Calculated properties

Q: What does PET-OMAD-S (machine-learned potential) give for low-temperature LaIr₂Si₂?
A: The volume is 17.3 Å^3/atom.
Measurements on LaIr2Si2 (I4/mmm) find a volume of 17.18 Å³/atom (diffraction).

Q: What does SevenNet-0 (machine-learned potential) give for hcp Os (+0.8% biaxial strain in the (0001) plane)?
A: The volume is 14.4 Å^3/atom.
As measured, unstrained Os (P63/mmc) has a volume of 13.99 Å³/atom (diffraction).

Task: estimate the DFT (PBEsol) result for c-BAs (at 12 GPa).
Answer: Hill-averaged shear modulus GH 142.6 GPa, polycrystalline Young's modulus (Hill) 341.1 GPa, elastic constant C11 332.8 GPa, elastic constant C12 114.2 GPa and elastic constant C44 170.3 GPa
When BAs (F-43m) at ambient pressure is measured, the C11 is 291 GPa (single crystal, 295 K, picosecond interferometry). When BAs (cubic, F-43m) at ambient pressure is measured, the shear modulus is 128 GPa, the Young's modulus is 388 GPa (single crystal) and the C12 is 79.5 GPa (single crystal, 298 K). When BAs (zinc blende, F-43m) at ambient pressure is measured, the C44 is 149 GPa (single crystal, 300 K, picosecond ultrasonics with literature bulk modulus).

Q: What does LAK give for tetragonal PbTiO₃ [No. 99] (-3% biaxial strain in the (001) plane)?
A: The elastic strain energy is 10.90 meV/atom and the mean in-plane stress σ∥ (positive = tensile) is -4.933 GPa.

Task: estimate the DFT (PBE) result for Mo3Al5 [P4/mmm].
Answer: DOS within ~0.2 eV of EF 0.721 states/eV per atom

Task: estimate the r2SCAN meta-GGA result for AlB2-type ZrB₂.
Answer: DOS within ~0.4 eV of EF 0.089 states/eV per atom

Q: What does DFT-LDA give for B2 MgAg [No. 221]?
A: The bulk modulus K is 83 GPa.
Experimentally, it has a bulk modulus of 68.6 GPa (beta', single crystal, 77 K, from single-crystal elastic constants).

Q: What does DFT (PBEsol) give for the scandium indium nitride Sc₂InN₃ [No. 139]?
A: The elastic constant C33 is 337.1 GPa, the elastic constant C44 is 138.1 GPa, the Poisson's ratio νH in the Hill approximation is 0.229, the aggregate compressional wave velocity VP is 8.006 km s⁻¹, the transverse acoustic velocity vT in polycrystalline form is 4.748 km s⁻¹ and the Debye temperature ΘD from the average sound velocity is 691.0 K.